Simulation summary

Q: What does SevenNet-0+D3(BJ) (machine-learned potential) give for C4H2N2O4 (P2_1/c, #14) (at a pressure of 1.5 GPa)?
A: The volume is 9.3 A^3/atom.
Measurements on C4H2N2O4 (P21/c) at ambient pressure find a volume of 10.12 Å³/atom (293 K, diffraction).

Task: estimate the TM result for LuPo (Fm-3m).
Answer: volume 29.0 A^3/atom
Measurements on it find a volume of 29.20 Å³/atom (diffraction).

Task: estimate the TPSS result for GaScN2 (R-3m, #166).
Answer: volume 10.6 A^3/atom

Q: What does r2SCAN+rVV10 give for C14H14PtO16 (P-1, #2)?
A: The volume is 9.3 A^3/atom.

Task: estimate the HSE06 hybrid DFT result for BiZnAg (C2/m, #12) (+2.4% (010) biaxial strain).
Answer: volume 23.7 A^3/atom

Q: What does vdW-DF2 give for Cu3FrS2 (P-3m1, #164) (remark: doubtful: it relaxed to a cell whose proportions differ from the given one's by over 8%)?
A: The volume is 30.8 A^3/atom.

Q: What does vdW-DF give for NbTa3O10 (Cm, #8) (at a pressure of 4 GPa)?
A: The volume is 14.1 A^3/atom.

Q: What does DFT (PBEsol) give for BaSrAg2BiSb (Imm2)?
A: The volume is 29.8 A^3/atom.

Q: What does PET-OMat-S (machine-learned potential) give for TiRhCu2Ni2 (Imm2)?
A: The volume is 12.4 A^3/atom.

Task: estimate the r2SCAN meta-GGA result for AuSb4 (I4_1/a, #88).
Answer: volume 29.0 A^3/atom

Task: estimate the CHGNet 0.3.0 (machine-learned potential) result for MoPbF6 (P312, #149) (uniaxial strain ∥ [0001]: +3%).
Answer: volume 17.8 A^3/atom

Q: What does r2SCAN meta-GGA give for lanthanum yttriate (Imma, #74) (+1% (100) biaxial strain)?
A: The volume is 15.6 A^3/atom.